We ran LDA on hexagonal close-packed ruthenium (under 3 GPa) and found that its DOS within ~0.2 eV of EF is 0.733 states/eV per atom and its Fermi velocity averaged over the Fermi surface is 7.305 10⁵ m/s.

We ran PBEsol on beta-molybdenum diboride (R-3m) and found that its a-axis length is 3.000 angstrom, its lattice parameter c is 20.79 angstrom, its ρ is 7.226 g/cm^3 and its mean distance to the closest neighbouring atom is 1.929 angstrom. When it is measured, a = 3.012, c = 20.94 Å (powder XRD) and the density is 7.12 g/cm³ (rhomb).

We ran PBEsol on hcp Ag (P63/mmc) (+1% biaxial strain in the (0001) plane) and found that its relative change in the (0001) interplanar spacing is -0.831 %.

When α-rhombohedral boron is calculated with r²SCAN+rVV10, the hole effective mass mh* harmonically averaged over directions is 0.273 m₀. In experiments on B (β-rhombohedral, R-3m), the hole mass is 1.8 m_e.

When Cu2CaSi2 (I4/mmm) is calculated with AM05, the DOS within ~0.2 eV of EF is 0.299 states/eV per atom.

We ran LDA on cubic titanium carbide and found that its DOS within ~0.4 eV of EF is 0.161 states/eV per atom.

When antifluorite lithium selenide is calculated with PBEsol, the a-axis length is 5.953 angstrom, the ρ is 2.923 g/cm^3, the mean distance to the closest neighbouring atom is 2.578 angstrom, the minimum distance from Se to its nearest neighbors is 2.578 angstrom and the distance from Se to its farthest first-shell neighbor is 2.578 angstrom. Experimentally, it has a = 6.01 Å (cF12) and a density of 2.83 g/cm³ (fluorite, X-ray).

When wurtzite zinc sulfide (initially wurtzite) is calculated with PBE, the energy difference ΔE with respect to the zincblende phase is 2.84 meV per atom.